We ran r2SCAN+rVV10 on AlYSi [P-6m2, hexagonal] and found that its volume is 19.9 Å³/atom. In the lab, AlYSi (Cmcm) shows a volume of 19.57 Å³/atom (diffraction).

When Mg3Sn [Pm-3m] is calculated with r2SCAN, the volume is 22.1 Å³/atom.

We ran PBEsol on In₂AcLa₅ [I4/mmm, tetragonal] and found that its volume is 31.5 Å³/atom.

When MgBAsO₄ [Pnma, orthorhombic] is calculated with HSE06, the volume is 12.5 Å³/atom.

We ran r2SCAN on Fe₂MnAs [Fm-3m, cubic] and found that its volume is 11.7 Å³/atom.

When tantala [C2/m, monoclinic] is calculated with r2SCAN, the volume is 13.8 Å³/atom. In the lab, Ta2O5 (Pmmm) shows a volume of 12.73 Å³/atom (diffraction).

When CuLiTeBr₆ [R3, rhombohedral] is calculated with r2SCAN+D4, the volume is 28.4 Å³/atom.

We ran r2SCAN on NbCu₂NaS₄ [Ama2, orthorhombic] and found that its volume is 23.9 Å³/atom. Measurements on it find a volume of 23.40 Å³/atom (150 K, diffraction).

When Zn₂Pd₃ZrH [P4/mmm, tetragonal] is calculated with r2SCAN, the volume is 13.4 Å³/atom.

We ran r2SCAN+rVV10 on Hf3InH2 [Ama2] and found that its volume is 15.2 Å³/atom.

When KAsSe₂ [P-1, triclinic] is calculated with r2SCAN+rVV10, the volume is 30.2 Å³/atom. Experiment gives KAsSe2 (P1) a volume of 30.79 Å³/atom (diffraction).

When Na3BiO4 [P2/c] is calculated with r2SCAN, the volume is 12.9 Å³/atom. Experimentally, it has a volume of 13.08 Å³/atom (diffraction).

We ran r2SCAN on AcBaH₃ [P3m1, trigonal] and found that its volume is 20.6 Å³/atom.

We ran r2SCAN+rVV10 on Hf6CoTe2 [P-62m] and found that its volume is 20.1 Å³/atom.

When In₂Li [Cmcm, orthorhombic] is calculated with r2SCAN, the volume is 22.9 Å³/atom.

We ran r2SCAN on Hf₂CaS₄ [C2/m, monoclinic] and found that its volume is 21.9 Å³/atom.

We ran r2SCAN on Al₂Ti₅C₂N [R-3m, rhombohedral] and found that its volume is 12.9 Å³/atom.

We ran HSE06 on AgYSe₂ [I4₁/amd, tetragonal] and found that its volume is 24.7 Å³/atom.

We ran r2SCAN+rVV10 on cesium tin fluoride [R3m, rhombohedral] and found that its volume is 21.9 Å³/atom. As measured, CsSnF3 (P21/c) has a volume of 22.72 Å³/atom (296 K, diffraction).

When In₃SbSe₂ [P3m1, trigonal] is calculated with r2SCAN+rVV10, the volume is 31.2 Å³/atom.

When Tl₂(C₃H₆)(B₁₂H₁₂) [P3, trigonal] is calculated with r2SCAN+rVV10, the volume is 11.6 Å³/atom.

When Al₃Mn₈B₆ [Cmmm, orthorhombic] is calculated with r2SCAN, the volume is 10.1 Å³/atom.

When YbZn [Cmcm] is calculated with r2SCAN, the volume is 23.8 Å³/atom. In experiments on YbZn (Pm-3m), the volume is 23.90 Å³/atom (diffraction).

When Be₂Pd₂Sr [I4/mmm, tetragonal] is calculated with PBEsol, the volume is 16.8 Å³/atom.

We ran r2SCAN+rVV10 on InGaS2 [I4/mcm] and found that its volume is 22.7 Å³/atom.

We ran PBE on Tl₅Se₂I [I4/mcm, tetragonal] and found that its volume is 34.7 Å³/atom.

When ScZr2Zn [P4/mmm] is calculated with r2SCAN, the volume is 20.6 Å³/atom.

We ran r2SCAN on Al₂YSi₂ [P-3m1, trigonal] and found that its volume is 20.0 Å³/atom. In experiments on Al2YSi2 (P-3m1), the volume is 20.06 Å³/atom (diffraction).

When BeGeN₂ [Pm, monoclinic] is calculated with HSE06, the volume is 9.1 Å³/atom.

When NiRb₂Te₂ [Immm, orthorhombic] is calculated with r2SCAN, the volume is 34.0 Å³/atom.

We ran r2SCAN on PbGeBrF3 [P3m1] and found that its volume is 21.1 Å³/atom.

When PdIrLu₂ [Fm-3m, cubic] is calculated with r2SCAN, the volume is 19.1 Å³/atom.